{"compound": "orthorhombic WMo", "space_group": "#65", "system": "neutral W monovacancy (V_W), 32-atom cell", "method": "PBE", "mean outward shift of the defect site's first shell of neighbours [Å]": -0.021, "largest shift of a host atom [Å]": 0.028}
{"compound": "orthorhombic ZrPtSi", "space_group": "#62", "system": "neutral Si monovacancy (V_Si), 24-atom cell", "method": "PBE", "mean outward shift of the defect site's first shell of neighbours [Å]": -0.054, "largest shift of a host atom [Å]": 0.135}
{"compound": "monoclinic NiBi₂", "space_group": "#12", "system": "(001)-oriented surface, 5.5 Å film", "method": "PBEsol", "remark": "doubtful: it includes the strain energy of another functional's geometry", "surface energy [J/m2]": 0.4}
{"compound": "Sr4Ti3O10", "space_group": "I4/mmm", "system": "N substituting for O (site 1 of 4), 5% N", "method": "PBE+U", "remark": "doubtful", "net spin moment of the cell [μB]": 1, "largest spin moment on one atom [μB]": 0.558}
{"compound": "orthorhombic Fe₂CoNi", "space_group": "#47", "system": "(110)-oriented surface, 4.0 Å film", "method": "SevenNet-l3i5 (machine-learned potential)", "surface energy [J/m2]": 1.9}
{"compound": "hexagonal BaAgBi", "space_group": "#194", "system": "K replacing Ba (K_Ba), 1 in 8", "method": "PBE+D3(BJ)", "calculated gap between filled and empty levels [eV]": 0.000}
{"compound": "Zr3RuW2Si3", "system": "(010) film, about 12 Å thick ({10-10} on the underlying hexagonal axes), with Pt for the outermost Si", "method": "revPBE", "work function [eV]": 3.6}
{"compound": "trigonal AgCu₂", "space_group": "#164", "system": "(101̄0)-oriented surface, 4.7 Å film", "method": "r2SCAN", "mean distance to the nearest neighbour [Å]": 2.489, "distance between the film's outermost nuclei [Å]": 3.283, "shortest distance between two atoms [Å]": 2.416}
{"compound": "monoclinic TiMoAl₆", "space_group": "#12", "system": "(010)-oriented surface, 7.6 Å film", "method": "rev-vdW-DF2", "work function [eV]": 4.7}
{"compound": "GeSb2Se2Te2", "space_group": "Cm", "method": "rVV10", "volume [Å³/atom]": 30}
{"compound": "GeSiO4", "space_group": "Pc", "system": "(010) surface, 15.3 Å film", "method": "PBEsol", "calculated smallest direct gap [eV]": 1.644}
{"compound": "2H-MoTe₂", "space_group": "#194", "system": "atomically thin sheet, 3 layers", "experiment": "bulk MoTe2 (P63/mmc): smallest direct gap 1.03 eV (room-temperature photoluminescence)", "method": "r2SCAN+rVV10", "calculated smallest direct gap [eV]": 1.123}
{"compound": "cubic LaB₆", "space_group": "#221", "system": "Sr replacing La (Sr_La), 1 in 4", "method": "PBEsol", "density of states within about 0.4 eV of the Fermi level [states/eV per atom]": 0.116}
{"compound": "AuCu3-type LaBi₃", "method": "vdW-DF2", "volume [Å³/atom]": 36}
{"compound": "trigonal Ag₃LiCd₂", "space_group": "#164", "method": "PBEsol", "volume [Å³/atom]": 17}
{"compound": "monoclinic Cu₂GeSe₃", "space_group": "#9", "experiment": "volume 21.48 Å³/atom (293 K, diffraction)", "method": "SevenNet-0 (machine-learned potential)", "volume [Å³/atom]": 22}
{"compound": "trigonal CdHgTe₂", "space_group": "#156", "system": "neutral Cd monovacancy (V_Cd), 36-atom cell, from the pure elements", "method": "LDA", "remark": "doubtful: it includes the strain energy of another functional's geometry", "defect formation energy [eV]": 2.5}
{"compound": "VGaO3", "space_group": "R-3", "method": "PBEsol", "largest spin moment on one atom [μB]": 1.446}
{"compound": "In₃GaS₄", "system": "atomically thin sheet", "method": "HSE06@PBE", "calculated band gap [eV]": 2.8}
{"compound": "Ruddlesden–Popper Li₂SrNb₂O₇", "space_group": "#63", "method": "PBEsol", "energy of formation [eV/atom]": -2.8}
{"compound": "monoclinic IrPtSi₂", "space_group": "#11", "method": "SevenNet-0 (machine-learned potential)", "volume [Å³/atom]": 15}
{"compound": "bcc In", "system": "(110)-oriented surface, 13.2 Å film", "experiment": "In (I4/mmm): mean surface energy 0.63 J/m² (generally measured just below melting point)", "method": "PBEsol", "surface energy [J/m2]": 0.5}
{"compound": "tetragonal RuNiAl₂", "space_group": "#123", "method": "PBE", "remark": "doubtful: it includes the strain energy of another functional's geometry", "energy of formation [eV/atom]": -0.7}
{"compound": "trigonal CaZrO₃", "space_group": "#156", "system": "(112̄0)-oriented surface, 7.1 Å film", "method": "PBEsol", "electron affinity [eV]": 1.1}
{"compound": "HfTe2", "system": "neutral Te-on-Hf antisite in a sheet, 36-atom cell", "method": "LDA", "work function [eV]": 4.9}
{"compound": "tetragonal Ta₂Si", "space_group": "#140", "experiment": "a = 6.1 Å (tetragonal), density 13.54 g/cm³ (X-ray)", "method": "LDA", "lattice constant a [Å]": 6.091, "lattice constant c [Å]": 5.007, "density [g/cm³]": 13.94, "mean distance to the nearest neighbour [Å]": 2.569, "shortest distance between two atoms [Å]": 2.504}
{"compound": "monoclinic Bi₄SeTe₅", "space_group": "#10", "system": "atomically thin sheet, 2 layers", "method": "HSE06", "calculated band gap [eV]": 0.8}
{"compound": "AlN", "system": "(112̄0)-oriented surface, 9.4 Å film", "experiment": "AlN (P63mc): ionisation energy 9.5 eV (air-exposed epitaxial film, unchanged after sputter and anneal, synchrotron ARUPS)", "method": "PBE", "ionization energy [eV]": 5.8}
{"compound": "monoclinic NbWSi₄", "space_group": "#12", "system": "(100)-oriented surface, 8.0 Å film", "method": "rSCAN", "work function [eV]": 4.4}
{"compound": "tetragonal RuRhAl₂", "space_group": "#123", "method": "PBE", "lowest optical phonon at the zone centre (negative if imaginary) [cm⁻¹]": 93.73}
{"compound": "TiVO4", "space_group": "Pc", "method": "PBE", "mean distance from V to its 6 nearest neighbours [Å]": 1.943}
{"compound": "monoclinic RuNiSi₄", "space_group": "#12", "system": "(100)-oriented surface, 18.6 Å film", "method": "PET-OMat-S (machine-learned potential)", "surface energy [J/m2]": 1.2}